compound	space group	system	functional	remark	result	expt.
IrNi₅	P6̄2m, #189	under 4 GPa	PBEsol	-	DOS within ~0.2 eV of E_F 1.591 states/eV per atom; spin polarization around the Fermi energy -51.52 %; maximum atom-resolved spin moment 0.710 Bohr magnetons	-
Rb2VBr5	I4mm	-2.4% uniaxial strain along [001]	rSCAN	doubtful: the average over energy may be far from the value at the Fermi level itself, and can even change the other way	DOS within ~0.2 eV of E_F 0.695 states/eV per atom	-
BiS₂Sc	C2/c, #15	-	r²SCAN+SOC	-	DOS within ~0.2 eV of E_F 0.146 states/eV per atom	-
L21 Co₂GeMn	-	(111) biaxial strain, ε_∥ = +2%, ε_⊥ = 0	LDA	-	DOS within ~0.2 eV of E_F 0.347 states/eV per atom; average Fermi velocity 4.822 10⁵ m/s; spin polarization around the Fermi energy 86.31 %; maximum atom-resolved spin moment 3.288 Bohr magnetons	unstrained Co2GeMn (Fm-3m): ordered moment = 3.25 μB (for Mn, XMCD)
3R-TaSe2	R3m	at 4 GPa	LDA	-	DOS within ~0.2 eV of E_F 0.762 states/eV per atom; average Fermi velocity 3.011 10⁵ m/s	-
hcp Ru	-	under biaxial strain of -1.6% in the (0001) plane	GW (G₀W₀@PBEsol)	-	DOS within ~0.2 eV of E_F 0.746 states/eV per atom; average Fermi velocity 6.892 10⁵ m/s	-
Ni₃Pb₄Pt₂	P3m1, #156	-	LDA	-	DOS within ~0.2 eV of E_F 0.546 states/eV per atom	-
ZrNi2Si2	I4/mmm	-1% biaxial strain in the (001) plane	rVV10	-	DOS within ~0.2 eV of E_F 0.613 states/eV per atom	-
Au₄BiIn₂Sb	Fmmm, #69	-	r2SCAN	doubtful: it relaxed to a cell whose proportions differ from the given one's by over 8%	DOS within ~0.2 eV of E_F 0.445 states/eV per atom	-
Co₂CuTi₃	P4/mmm, #123	sheared by +1.5% between the [001] and [100] axes	HSE06	-	DOS within ~0.2 eV of E_F 0.843 states/eV per atom; strain energy per atom 4.986 meV per atom; shear component of the stress tensor 0.748 GPa	-
HfZr2PtAu2Al3	Amm2	-3% biaxial strain in the (001) plane	optB88-vdW	-	DOS within ~0.2 eV of E_F 0.378 states/eV per atom; strain energy per atom 25.33 meV per atom; average of the two in-plane principal stresses (tension taken as positive) -7.450 GPa	-
LiCu4S4	P-3m1	-	r2SCAN	-	DOS within ~0.2 eV of E_F 0.240 states/eV per atom	-
Hf₃OSi	Cmcm, #63	-	HISS	-	DOS within ~0.2 eV of E_F 0.178 states/eV per atom	-
Hf₂SnTe₆	C2/m, #12	-	rVV10	-	DOS within ~0.2 eV of E_F 0.467 states/eV per atom; Hill-averaged shear modulus G_H 10.26 GPa; VRH-averaged elastic modulus E 27.52 GPa; VRH Poisson's ratio 0.341	-
AlMg₂Ni	P6₃/mmc, #194	+0.75% uniaxial deformation along [11̄00]	AM05	-	DOS within ~0.2 eV of E_F 0.348 states/eV per atom	-
AlMnNi₂	P4/mmm, #123	-	WC	-	DOS within ~0.2 eV of E_F 0.498 states/eV per atom; average Fermi velocity 3.733 10⁵ m/s; spin polarization around the Fermi energy -33.35 %; maximum atom-resolved spin moment 3.223 Bohr magnetons	-
Hf₂Se₄Te₂V	P3m1, #156	-	rev-vdW-DF2	-	DOS within ~0.2 eV of E_F 0.293 states/eV per atom; spin polarization around the Fermi energy 5.48 %; maximum atom-resolved spin moment 0.978 Bohr magnetons	-
Co₂CrGe	P4/mmm, #123	-	PBEsol	-	DOS within ~0.2 eV of E_F 0.501 states/eV per atom; average Fermi velocity 2.429 10⁵ m/s; spin polarization around the Fermi energy 89.85 %; maximum atom-resolved spin moment 2.065 Bohr magnetons	-
Ag₃Cu₃Sn₂	Pmmm, #47	-	PBEsol	-	DOS within ~0.2 eV of E_F 0.287 states/eV per atom; Hill-averaged shear modulus G_H 27.76 GPa; VRH-averaged elastic modulus E 76.90 GPa; VRH Poisson's ratio 0.385; polycrystalline longitudinal sound velocity 3.909 km/s; transverse wave speed c_T in a polycrystalline solid 1.691 km/s	-
TaRh2	Immm	on the lattice of TaPt2	BEEF-vdW	-	DOS within ~0.2 eV of E_F 1.194 states/eV per atom; average Fermi velocity 2.935 10⁵ m/s	-
CuIn₅Pd₄	P3m1, #156	(0001) biaxial strain, ε_∥ = +2%, ε_⊥ = 0	mBEEF	-	DOS within ~0.2 eV of E_F 0.427 states/eV per atom	-
N₄TiWZr₂	C2/m, #12	-	PBEsol	-	DOS within ~0.2 eV of E_F 0.340 states/eV per atom	-
Ag₃Nb₂Pt	Pmm2, #25	-	OFR2	-	DOS within ~0.2 eV of E_F 0.474 states/eV per atom	-
Pt	R-3m	+2% biaxial strain in the (0001) plane	PBEsol	-	DOS within ~0.2 eV of E_F 1.953 states/eV per atom; average Fermi velocity 3.118 10⁵ m/s; average of the two in-plane principal stresses (tension taken as positive) 5.830 GPa	-
CrC	Cmcm	-	PBEsol	-	DOS within ~0.2 eV of E_F 0.579 states/eV per atom; average Fermi velocity 3.630 10⁵ m/s	-
Sc4In3Se	Cmmm	-	r2SCAN	-	DOS within ~0.2 eV of E_F 0.643 states/eV per atom	-
GeMn₂Sn	I4mm, #107	(001) biaxial strain, ε_∥ = +3%, ε_⊥ = 0	HSE06	-	DOS within ~0.2 eV of E_F 0.211 states/eV per atom; average Fermi velocity 2.299 10⁵ m/s; strain energy per atom 22.47 meV per atom; average of the two in-plane principal stresses (tension taken as positive) 7.893 GPa	-
PSc₅Se₄	I4/m, #87	-	vdW-DF-cx	-	DOS within ~0.2 eV of E_F 0.501 states/eV per atom	-
Au₆GeSr₂	Fm3̄m, #225	-	MS1	-	DOS within ~0.2 eV of E_F 0.309 states/eV per atom	-
BaMgZn₂	R3m, #160	+2% uniaxial deformation along [0001]	r²SCAN+SOC	-	DOS within ~0.2 eV of E_F 0.704 states/eV per atom; average Fermi velocity 4.208 10⁵ m/s; strain energy per atom 1.656 meV per atom; longitudinal stress in uniaxial tension (+) or compression (−) 0.897 GPa	-
AlFe₂S₂	I4/mmm, #139	using the Fe₂TlS₂ cell parameters	PBEsol	-	DOS within ~0.2 eV of E_F 0.314 states/eV per atom	-
GaMn₄Si₃Sr₂	Amm2, #38	-	r2SCAN	-	DOS within ~0.2 eV of E_F 0.502 states/eV per atom; spin polarization around the Fermi energy -32.16 %; maximum atom-resolved spin moment 2.628 Bohr magnetons	-